Simulation summary

At the GGA-PBEsol level, Sr4As2O in #139 (-1.5% [110] uniaxial strain) shows an a of 4.793 Å, a cell length c of 16.25 Å, a ρ of 4.595 g/cm^3, an average nearest-neighbor distance of 2.717 Å, a d_min(Sr–first shell) of 2.396 Å and a maximum distance from Sr to its first-shell neighbors of 3.097 Å. Experimentally, unstrained Sr4As2O (I4/mmm) has a = 4.831 Å.
At the r²SCAN level, Co4HfZrSi4 in C2/m (+1.5% biaxial strain in the (100) plane) shows a D(E) averaged from about 0.2 eV below to about 0.2 eV above EF of 0.535 states/eV per atom.
According to r²SCAN, ordered InAs0.5P0.5 in #156 (under biaxial strain of +1% in the (0001) plane) has an εzz (z normal to the (0001) plane) of -0.512 %.
According to SCAN, YbReMnSb2 in #156 (remark: doubtful; 4f moments left out) has a total magnetic moment per atom of 0.55 μB per atom.
According to PBE+D3(BJ), AlB3N4 in #44 (at 2 gigapascals) has a me* of 0.55 m_e.
According to r²SCAN, ordered Ge0.5Si2.5N4 in #82 (under biaxial strain of +1.5% in the (100) plane) has a cell length c of 6.630 Å, a ρ of 3.869 g/cm^3, an average nearest-neighbor distance of 1.752 Å, a d_min(N–first shell) of 1.734 Å, a maximum distance from N to its first-shell neighbors of 1.842 Å and an εzz (z normal to the (100) plane) of -1.508 %.
At the GGA-PBE level, AuZr2 in #139 shows a ΔEf of -0.43 eV per atom.
According to GGA-PBE, Co3Ni4Cu in #99 (-1% [100] uniaxial strain) has a cell length c of 14.31 Å, a ρ of 8.993 g/cm^3, an average nearest-neighbor distance of 2.460 Å, a d_min(Co–first shell) of 2.445 Å, a maximum distance from Co to its first-shell neighbors of 2.573 Å and an avg. transverse strain εT of 0.285 %.